Computed values

PBE gives hexagonal Ta3NbV2N6 in P-6 a volume of 10.8 Å³/atom.
SevenNet-l3i5+D3(BJ) (machine-learned potential) gives trigonal Ga2AlN3 in P3m1 a volume of 11.1 Å³/atom.
PW91 predicts that cubic Ba2NbRuO6 in Fm-3m has a volume of 13.5 Å³/atom.
PET-OMat-S+D3(BJ) (machine-learned potential) gives tetragonal RbNaHI in P4mm a volume of 32.9 Å³/atom.
Stillinger-Weber (force field) predicts that rhombohedral Zn5S2Te3 in R3m has a volume of 25.0 Å³/atom.
MACE-MPA-0 (machine-learned potential) gives ZrPtSiGe in Pmm2 a volume of 17.2 Å³/atom.
PBE+D3(BJ) gives tetragonal Cd2STe in P-4m2 a volume of 29.7 Å³/atom.
PBE gives tetragonal Ti3ZrO8 in P-42m a volume of 10.5 Å³/atom.
r2SCAN predicts that Sc5InY2N8 in Pm has a volume of 12.4 Å³/atom.
SevenNet-l3i5 (machine-learned potential) predicts that orthorhombic MnP has a volume of 11.9 Å³/atom. When it is measured, the volume is 12.34 Å³/atom (diffraction).
GFN1-xTB (tight binding) gives monoclinic GeCSi10 in Cm a volume of 20.4 Å³/atom.
GFN1-xTB (tight binding) predicts that rhombohedral CSi3 in R-3 (remark: doubtful: the cells may differ in a second way, such as a distortion that only some of them made, so their differences needn't come from the stated change) has a volume of 14.6 Å³/atom.
PBEsol gives beta-SbO2 in C2/c a volume of 12.9 Å³/atom. Experimentally, it has a volume of 12.66 Å³/atom (diffraction).
RPBE predicts that PtPdSi2 in Pm has a volume of 15.5 Å³/atom.
vdW-DF-cx gives rhombohedral GeSb2Se2Te2 in R3m a volume of 29.0 Å³/atom.
r2SCAN predicts that Si3C2Sn in Cmc21 has a volume of 14.0 Å³/atom.
PET-OMAD-S (machine-learned potential) gives monoclinic MgPb4SnSe4S2 in P2/m a volume of 25.8 Å³/atom.
PBE+D3(BJ) gives rhombohedral Ga2TeSe in R3m a volume of 27.1 Å³/atom.
revPBE predicts that orthorhombic CaTi2O4 in Cmcm has a volume of 11.2 Å³/atom. Experiment gives CaTi2O4 (Cmcm) a volume of 10.87 Å³/atom (diffraction).
MACE-MPA-0 (machine-learned potential) gives rhombohedral ScAlO3 in R3c a volume of 10.0 Å³/atom. Experimentally, ScAlO3 (Pnma) has a volume of 9.30 Å³/atom (diffraction).
LDA gives SnGeSe4 in P2/m a volume of 23.1 Å³/atom.
PBEsol gives rock-salt PbTe a volume of 33.4 Å³/atom. Experiment gives it a volume of 33.90 Å³/atom (diffraction).
PBEsol predicts that orthorhombic Ni4GeSi3 in Amm2 has a volume of 11.7 Å³/atom.
r2SCAN gives monoclinic BaSrCd4P4 in C2/m a volume of 24.9 Å³/atom.